trigonal PbHg2SSe2 (P3m1, no. 156) / vdW-DF-cx / density of states within about 0.2 eV of the Fermi level 0.136 states/eV per atom
orthorhombic RhSn (Pnma, no. 62), biaxial ε_∥ = +1.2%, (100) plane / SevenNet-l3i5 (machine-learned potential) (remark: doubtful: it relaxed to a cell whose proportions differ from the given one's by over 8%) / volume 19.2 Å³ per atom; vs measured: unstrained RhSn (P213): volume = 16.92 Å³/atom (diffraction)
hexagonal Na3Sc3Ga2N6 (P-6, no. 174) / SevenNet-l3i5 (machine-learned potential) / bulk modulus 80 GPa
cubic PuCo2 (Fd-3m, no. 227) / DFT-PBEsol (remark: doubtful) / volume 13.8 Å³ per atom; vs measured: volume = 14.55 Å³/atom (diffraction)
cubic Pt (Fm-3m, no. 225) / DFT-PBEsol / elastic constant C44 80.78 GPa / Poisson's ratio (Hill average) 0.391 / longitudinal speed of sound in a polycrystal 4.204 km/s / transverse speed of sound in a polycrystal 1.776 km/s / elastic Debye temperature 242.4 K; vs measured: C44 = 76.5 GPa (fcc), Poisson's ratio = 0.39 (298 K, annealed), longitudinal speed of sound = 3988 m/s, or 3.988 km/s (polycrystal, 293 K), transverse speed of sound = 1730 m/s, or 1.73 km/s (293 K), Debye temperature = 220 K (calorimetric, from heat capacity at moderate temperatures)
cubic RuIr3 (Pm-3m, no. 221) / PET-OMat-S (machine-learned potential) / bulk modulus 326 GPa; vs measured: Ir0.75Ru0.25 (alloy, Fm-3m): bulk modulus = 332 GPa (X-ray diffraction in a diamond anvil cell)
orthorhombic Sr3As2 (Immm, no. 71) / DFT-HSE06 (remark: doubtful: it includes the strain energy of another functional's geometry) / formation energy -1.16 eV per atom; vs measured: Sr3As2 (phase not stated): formation enthalpy = -147.3 kcal/mol (298 K)
rhombohedral Ti2PtNiSi2 (R3m, no. 160), under uniaxial strain of -1.2% in the [11-20] direction / PET-OMat-S+D3(BJ) (machine-learned potential) / volume 15.2 Å³ per atom
rhombohedral IrNiSi4 (R-3m, no. 166), under uniaxial strain of +1.6% in the [0001] direction / DFT-PBEsol / density of states within about 0.2 eV of the Fermi level 0.216 states/eV per atom / energy relative to the unstrained cell 2.073 meV/atom / uniaxial stress, positive in tension 2.693 GPa
tetragonal AgHg2AlSe4 (I-42m, no. 121) / PET-OMat-S (machine-learned potential) / elastic constant C44 22.44 GPa / Poisson's ratio (Hill average) 0.344 / longitudinal speed of sound in a polycrystal 3.251 km/s / transverse speed of sound in a polycrystal 1.583 km/s / elastic Debye temperature 174.5 K
orthorhombic WFeB2 (Pnma, no. 62), under uniaxial strain of +2% in the [001] direction / DFT-PBEsol / density of states within about 0.4 eV of the Fermi level 0.499 states/eV per atom / energy relative to the unstrained cell 3.396 meV/atom / uniaxial stress, positive in tension 5.769 GPa
orthorhombic RuPt2NiAl4 (Cmmm, no. 65), biaxial ε_∥ = +2%, (010) plane / DFT-r2SCAN / density of states within about 0.2 eV of the Fermi level 0.439 states/eV per atom / energy relative to the unstrained cell 4.444 meV/atom / mean in-plane stress, positive in tension 1.731 GPa
tetragonal Cd5S4Se (I4/m, no. 87), under uniaxial strain of -1% in the [001] direction / mBJ / median energy of the optical transitions 5.556 eV
La2Rh2PdGa3 (Amm2) / DFT-r2SCAN / density 8.073 g/cm³ / mean distance to the nearest neighbour 2.662 Å / lattice constant a 4.409 Å / lattice constant b 4.232 Å / lattice constant c 17.62 Å / mean distance from the Ga site to its first shell of neighbours 2.512 Å
orthorhombic CSe2 (Cmce, no. 64) / r²SCAN+rVV10 (remark: doubtful: it includes the strain energy of another functional's geometry) / formation energy 0.69 eV per atom
rhombohedral MgCd5ZnTe7 (R3m, no. 160), under uniaxial strain of -1% in the [11-20] direction / DFT-r2SCAN / hole mass (harmonic mean over directions) 0.280 m_e / energy relative to the unstrained cell 0.502 meV/atom / uniaxial stress, positive in tension -0.423 GPa
trigonal ZrPd2O6 (P-31m, no. 162) / vdW-DF (remark: doubtful) / electron effective mass 0.77 electron masses
orthorhombic CdSn2ZnO4 (Cmmm, no. 65) / DFT-PBEsol / volume 14.1 Å³ per atom
tetragonal Fe3Co4Si (I41/amd, no. 141) / DFT-r2SCAN / magnetic moment 1.95 μB per atom
monoclinic Fr3CuAg2Sb2 (C2/m, no. 12) / DFT-HSE06 / formation energy -0.33 eV per atom
triclinic AgHg2InSe4 (P1, no. 1) / DFT-r2SCAN / density 6.752 g/cm³ / mean distance to the nearest neighbour 2.619 Å / lattice constant a 7.483 Å / lattice constant b 7.501 Å / lattice constant c 8.710 Å
Pd5Mg (P-62m) / MACE-MPA-0 (machine-learned potential) / bulk modulus 124 GPa
orthorhombic Ca5Ga2As4 (Cmce, no. 64) / DFT-r2SCAN / formation energy -0.98 eV per atom
orthorhombic Pb2SnS3 (Amm2, no. 38) / r²SCAN+rVV10 / electron effective mass 0.24 electron masses